* tetragonal Co [No. 139]: DFT-PBEsol cell length a 2.847 Å, unit-cell parameter c 2.606 Å, mass density 9.266 g/cm³, mean NN distance 2.398 Å, minimum distance from Co to any other atom 2.398 Å; vs measured: Co (bct (tetragonally distorted bcc), I4/mmm): a = 2.87, c = 2.792 Å (pseudomorphic strained film on Fe(001), up to 15 A thick, quantitative LEED); Co (hexagonal, P63/mmc): density = 8.89 g/cm³ (293 K)
* Pd2Au3Cu2Si3 [P2/m], +1.6% uniaxial strain along [010]: DFT-PBEsol strain energy per atom 0.799 meV per atom, uniaxial stress (+ tensile, − compressive) 1.002 GPa
* trigonal HgCdTe$_{2}$ [No. 156]: PET-OMat-S+D3(BJ) (machine-learned potential) isotropic shear modulus μ (Hill approximation) 12.54 GPa, Young's modulus E in the Hill approximation 34.09 GPa, elastic modulus C$_{11}$ 58.18 GPa, elastic modulus C$_{12}$ 35.71 GPa, elastic modulus C$_{13}$ 26.54 GPa, elastic modulus C$_{33}$ 69.87 GPa
* tetragonal TaBiBa$_{2}$O$_{6}$ [No. 123]: CHGNet 0.3.0 (machine-learned potential) volume per atom 16.4 Å3/atom
* monoclinic NbTaO$_{5}$ [No. 6]: GW (G0W0 from PBE) theoretical E$_{gap}$ 2.97 eV
* monoclinic AlGa$_{2}$LuO$_{6}$ [No. 8]: DFT-PBE theoretical direct band gap 2.683 eV
* tetragonal perovskite TiPbO$_{3}$: DFT-r2SCAN volume per atom 13.2 Å3/atom; vs measured: volume = 12.63 Å³/atom (diffraction)
* Sr2HfSnO6 [I4/m]: HSE06@PBE theoretical E$_{gap}$ 5.92 eV
* monoclinic GeNb$_{3}$C$_{3}$Sn [No. 6]: PET-MAD-S 1.6 (machine-learned potential) lowest zone-center optical phonon frequency (negative if imaginary) 48.92 1/cm
* GaAl3O6 [R3], -1% uniaxial strain along [11-20]: HSE06@PBE (remark: doubtful: the step to a band edge, which was taken from another method's bands, may not hold here) theoretical E$_{gap}$ 6.73 eV; vs measured: GaAl3O6 (alloy, R-3c): band gap = 7.88 eV (film, XPS energy-loss onset)
* NaBiSn2O6 [P4mm], at 3 GPa: GLLB-SC theoretical direct band gap 4.350 eV
* SiGe5P8 [Pm]: DFT-PBE mass density 3.256 g/cm³, mean NN distance 2.328 Å, cell length a 9.883 Å, b-axis length 3.800 Å, unit-cell parameter c 9.948 Å, conventional unit-cell parameter β 119.3 °
* HfTi3Si8 [C222], -3.6% biaxial strain in the (001) plane, other dimensions held: DFT-PBE (remark: doubtful) strain energy per atom 57.09 meV per atom
* MgCdSe2 [P3m1]: DFT (LDA) volume per atom 26.4 Å3/atom
* trigonal ZrSnSe$_{4}$ [No. 164]: PET-MAD-S 1.6 (machine-learned potential) (remark: doubtful: it includes the strain energy of another functional's geometry) formation enthalpy -0.98 eV per atom
* zinc-blende GaP [No. 216]: DFT (LDA) volume per atom 19.6 Å3/atom; vs measured: volume = 20.24 Å³/atom (diffraction)
* ScNa₃F₂Cl₄ [No. 139], in the Na₃ScF₂Br₄ lattice: DFT-r2SCAN (remark: doubtful) effective mass of electrons 4.77 mₑ
* trigonal ZrGeSi$_{2}$O$_{8}$ [No. 156]: DFT-r2SCAN m$_{h}$* (harmonic average over directions) 2.038 mₑ
* W$_{2}$SSe$_{3}$, 2D form, +1.6% in-plane uniaxial strain perpendicular to the shortest lattice vector, other dimensions fixed: DFT-r2SCAN m$_{h}$* (harmonic average over directions) 0.408 mₑ, strain energy per atom 3.130 meV per atom, σ$_{2D}$ (uniaxial, tensile positive) 2.045 N/m
* LuYO3 [P3m1]: DFT-PBE formation enthalpy -3.47 eV per atom
* trigonal In$_{3}$B$_{3}$N$_{5}$As [No. 156]: rSCAN density of electronic states g(E) within roughly 0.4 eV on either side of the Fermi level 0.160 states/eV per atom
* hexagonal TiLi$_{8}$O$_{6}$ [No. 185], lattice fixed to that of Li$_{8}$SiO$_{6}$: PBEsol+U theoretical E$_{gap}$ 4.36 eV
* pyrochlore Hf$_{2}$Y$_{2}$O$_{7}$: DFT-PBEsol cell length a 10.39 Å, mass density 7.668 g/cm³, mean NN distance 2.108 Å, minimum distance from Y to its nearest neighbors 2.249 Å, distance from Y to its farthest first-shell neighbor 2.484 Å
* Y3Sc4N7 [Cm], -3% biaxial strain in the (001) plane: DFT-r2SCAN volume per atom 12.3 Å3/atom
* monoclinic Al$_{3}$Ni$_{2}$Co [No. 10]: revPBE (remark: doubtful: it includes the strain energy of another functional's geometry) ΔE vs. P21/m order 2.531 meV per atom
* Ge-I: DFT-HSE06 theoretical E$_{gap}$ 0.30 eV
* orthorhombic Cd$_{3}$MgO$_{4}$ [No. 25], at a pressure of 10 GPa: SevenNet-0 (machine-learned potential) volume per atom 12.0 Å3/atom
* Hf2S3Se [P3m1]: GW (G0W0 from PBE) theoretical E$_{gap}$ 1.24 eV
* orthorhombic Co$_{2}$PAs [No. 26], -3.6% equibiaxial strain in (001), other strain components zero: DFT-PBE theoretical E$_{gap}$ 0.00 eV
* cubic Mo$_{2}$KO$_{4}$ [No. 227]: DFT-PBE (remark: not the ground state) magnetic moment 0.67 μB/atom
* orthorhombic NbZrHf$_{2}$O$_{8}$ [No. 25], (010) biaxial strain, ε = -2.4%: DFT (LDA) (remark: doubtful) distance from Hf to its farthest first-shell neighbor 2.286 Å
* trigonal Zn$_{3}$Cd$_{2}$MgO$_{6}$ [No. 156], (0001) biaxial strain, ε = +2%: DFT (LDA) strain perpendicular to the (0001) plane -2.089 %